Calculated properties

Formula  Symmetry  Case  Functional  Remark  Result  experiment
naphthalene (C10H8)  -  -  TASK  doubtful  conduction-band effective mass 4.42 m0  -
Ni2CuAuSe8  C2/m  -  DFT-LDA  doubtful: it includes the strain energy of another functional's geometry  enthalpy of formation -0.16 eV atom⁻¹  -
NiPt2Cu3  Pmmm  -  PBEsol+DMFT  -  largest long-lived d-shell local moment in the paramagnetic state 0.356 μB; maximum equal-time d-shell moment 1.044 μB; ratio of the quasiparticle effective mass to the band mass 1.498  -
Cu2CdSnSeTe3  Aem2  -  r2SCAN meta-GGA  -  enthalpy of formation -0.31 eV atom⁻¹  -
tetragonal SrAg2Sn2  P4/nmm  -  OFR2  -  average volume per atom 24.8 Å^3/atom  SrAg2Sn2 (I4/mmm): volume = 25.58 Å³/atom (diffraction)
Y2CrPt3Si4  P-4m2  -  r2SCAN meta-GGA  -  density of states within about 0.2 eV of the Fermi energy 0.348 states/eV per atom; DOS spin polarization near EF -7.97 %; Voigt–Reuss–Hill shear modulus 64.45 GPa; VRH Young's modulus 169.5 GPa; elastic stiffness coefficient c11 228.0 GPa; elastic stiffness coefficient c12 97.87 GPa  -
tetragonal Sc2Ni9Ga  P4/mmm  (001)-plane biaxial strain: -2.4%  HSE06 hybrid DFT  -  computed Eg 0.00 eV  -
Sc2ZrPd  P4/mmm  -  MACE-MPA-0 (machine-learned potential)  -  average volume per atom 20.6 Å^3/atom  -
orthorhombic Ca2BiInS5  Cmc2_1  pressure: 6 GPa  TASK  -  computed Eg 2.42 eV  -
orthorhombic Ag6InGe  Fmmm  -  BEEF-vdW  -  average volume per atom 19.4 Å^3/atom  -
tetragonal LaAgW2O8  I-4  uniaxial strain ∥ [110]: +1.5%  DFT (PBEsol)  -  average volume per atom 13.7 Å^3/atom  -
monoclinic CoNiCu3  Cm  -  EAM (force field)  -  bulk modulus B 136 GPa  -
tetragonal ZrTaNbSb  I4/mmm  -  HSE06 hybrid DFT  -  average volume per atom 19.7 Å^3/atom  -
monoclinic LaY2Sc3O9  Cm  at the lattice parameters of LaY2Lu3O9  r2SCAN meta-GGA  -  conduction-band effective mass 1.20 m0  -
Rb2Ag2HfSe4  C222  -  r2SCAN meta-GGA  -  enthalpy of formation -1.14 eV atom⁻¹  -
Fe5Si  P-62m  -  DFT (PBEsol)  -  density of states within about 0.2 eV of the Fermi energy 1.145 states/eV per atom; DOS spin polarization near EF 16.18 %; max. atomic spin moment ms 0.955 μB  -